{"compound": "Ba4N2FCl", "space_group": "R-3m", "method": "PBEsol", "electron effective mass [m_0]": 0.58}
{"compound": "NbGa₃", "space_group": "I4/mmm, No. 139", "system": "+0.8% axial strain in the [001] direction", "method": "r2SCAN+rVV10", "volume [Å^3/atom]": 15.7, "expt.": "unstrained NbGa3 (I4/mmm): volume = 15.69 Å³/atom (diffraction)"}
{"compound": "NaZr₂PTe₂", "space_group": "R-3m, No. 166", "method": "PBEsol", "remark": "without LO-TO splitting", "highest Γ-point phonon frequency [1/cm]": 365}
{"compound": "CrTi₂SiC₄", "space_group": "P3m1, No. 156", "method": "r²SCAN", "formation energy per atom [eV atom⁻¹]": -0.14}
{"compound": "LaPdAs₂", "space_group": "R-3m, No. 166", "method": "r²SCAN", "remark": "doubtful: it relaxed to a cell whose proportions differ from the given one's by over 8%", "direction-averaged ρλ [10⁻¹⁶ Ω m²]": 11.82, "basal-plane ρλ [10⁻¹⁶ Ω m²]": 10.47, "ρ_0λ along c [10⁻¹⁶ Ω m²]": 15.96, "Poisson's ratio ν_H in the Hill approximation": 0.448, "longitudinal wave velocity of the polycrystalline aggregate [km/s]": 3.718, "v_t (polycrystal) [km/s]": 1.141}
{"compound": "Mg₂SnGeO₆", "space_group": "R3, No. 146", "method": "BLYP", "electron effective mass [m_0]": 0.28}
{"compound": "PdMgF6", "space_group": "R-3", "method": "PET-OMAD-S (machine-learned potential)", "remark": "without LO-TO splitting", "highest Γ-point phonon frequency [1/cm]": 589}
{"compound": "Ba₃OS₂", "space_group": "P-3m1, No. 164", "method": "r²SCAN", "volume [Å^3/atom]": 28.7}
{"compound": "YLuVAsO₈", "space_group": "I-4m2, No. 119", "method": "r²SCAN", "harmonic average of the effective mass of holes over crystal directions [m_0]": 4.118, "frequency of the highest optical mode at Γ in the computed cell [1/cm]": 922.2, "mixing enthalpy with respect to I-4m2 Y₂VAsO₈ and I-4m2 Lu₂VAsO₈ [meV per atom]": 6.897}
{"compound": "CoNi₄Al₅", "space_group": "P4/mmm, No. 123", "method": "OFR2", "formation energy per atom [eV atom⁻¹]": -0.65}
{"compound": "TaAuPtPd", "space_group": "I-4m2, No. 119", "method": "PBEsol", "theoretical VBM–CBM gap [eV]": 0.00}
{"compound": "NbCoSn half-Heusler", "method": "r²SCAN", "G_VRH [GPa]": 85.32, "VRH-averaged elastic modulus E [GPa]": 219.2, "single-crystal elastic constant C11 [GPa]": 317.6, "single-crystal elastic constant C12 [GPa]": 95.68, "single-crystal elastic constant C44 [GPa]": 71.49}
{"compound": "MoPt2-type WPt₂", "system": "(001)-plane biaxial strain: +3%, cell clamped out of plane", "method": "HSE12", "mean density of states in a window of roughly ±0.2 eV centred on E_F [states/eV per atom]": 0.395, "mean Fermi speed [10⁵ m/s]": 7.371, "ΔE vs. the undeformed cell [meV per atom]": 60.60, "average in-plane stress (σ_xx + σ_yy)/2 (tensile > 0) [GPa]": 19.94}
{"compound": "Cd₅SSe₂Te₂", "space_group": "R3m, No. 160", "method": "PET-OMat-S (machine-learned potential)", "formation energy per atom [eV atom⁻¹]": -0.39}
{"compound": "NaPS₂", "space_group": "C2/c, No. 15", "method": "PET-OMat-S (machine-learned potential)", "volume [Å^3/atom]": 22.5}
{"compound": "Sr₂Ru₂NiIrAs₄", "space_group": "C222, No. 21", "system": "(010) biaxial strain, ε = -3.6%", "method": "rev-vdW-DF2", "mean density of states in a window of roughly ±0.2 eV centred on E_F [states/eV per atom]": 0.490, "ΔE vs. the undeformed cell [meV per atom]": 21.39, "average in-plane stress (σ_xx + σ_yy)/2 (tensile > 0) [GPa]": -5.240}
{"compound": "BiAsSe", "space_group": "C2/m", "system": "at 1 GPa", "method": "BEEF-vdW", "volume [Å^3/atom]": 28.7}
{"compound": "Ti2Cu4Ni2B", "space_group": "I4/mmm", "method": "PBEsol", "formation energy per atom [eV atom⁻¹]": -0.04}
{"compound": "SnSi5C6", "space_group": "P-4m2", "method": "PBEsol", "remark": "doubtful", "low-frequency dielectric constant": 11.1}
{"compound": "La3Cd2", "space_group": "I4/mmm", "method": "AM05", "volume [Å^3/atom]": 29.8}
{"compound": "SnPtS₂Se₂", "space_group": "C2, No. 5", "method": "PBEsol", "lattice constant a [Å]": 8.354, "unit cell dimension b [Å]": 8.077, "lattice parameter c [Å]": 4.944, "ρ [g/cc]": 6.259, "mean distance to the closest neighbouring atom [Å]": 2.354, "cell angle beta (conventional cell) [deg]": 121.5}
{"compound": "MgOBr", "space_group": "C2/m", "method": "LDA", "formation energy per atom [eV atom⁻¹]": -1.85}
{"compound": "Mg₄PAsI₂", "space_group": "P2/m, No. 10", "method": "PBEsol", "v_t (polycrystal) [km/s]": 2.488, "θ_D^el [K]": 286.5}
{"compound": "Ba₆MgZnSe₈", "space_group": "R32, No. 155", "method": "HISS+SOC", "lowest ω_opt(Γ) (< 0 if imaginary) [1/cm]": 49.09}
{"compound": "HfPdAgAl", "space_group": "F-43m, No. 216", "method": "r²SCAN", "mean density of states in a window of roughly ±0.2 eV centred on E_F [states/eV per atom]": 0.368, "mean Fermi speed [10⁵ m/s]": 5.497}
{"compound": "Li2TaNb5O16", "space_group": "P1", "method": "MACE-MPA-0 (machine-learned potential)", "volume [Å^3/atom]": 12.1}
{"compound": "Pb6CdSTe6", "space_group": "R3m", "system": "-1.5% biaxial strain in the (0001) plane", "method": "PBEsol", "lowest ω_opt(Γ) (< 0 if imaginary) [1/cm]": 24.18}
{"compound": "Rb2LuSbTe4", "space_group": "P2/m", "method": "r²SCAN", "lowest ω_opt(Γ) (< 0 if imaginary) [1/cm]": 40.88, "mean high-frequency relative permittivity": 8.132, "polarization-averaged long-wavelength refractive index": 2.852}
{"compound": "NOClF₄", "space_group": "I4cm, No. 108", "system": "at 4.5 GPa", "method": "PET-OMAD-S+D3(BJ) (machine-learned potential)", "volume [Å^3/atom]": 12.2}
{"compound": "PdCoO₂ delafossite", "system": "under +3.6% shear between [11-20] and [0001]", "method": "HSE06", "theoretical VBM–CBM gap [eV]": 0.00, "expt.": "unstrained PdCoO2 (delafossite, R-3m): band gap = 0 eV (metallic, no gap)"}
{"compound": "MgAg₂SiSe₄", "space_group": "I-42m, No. 121", "system": "-3% axial strain in the [001] direction", "method": "HSE06", "theoretical direct band gap [eV]": 1.826, "ΔE vs. the undeformed cell [meV per atom]": 2.326, "σ (uniaxial, tension positive) [GPa]": -0.946}
{"compound": "IrCu₃Ag₂", "space_group": "P-3m1, No. 164", "method": "HSE06", "lowest ω_opt(Γ) (< 0 if imaginary) [1/cm]": 38.83}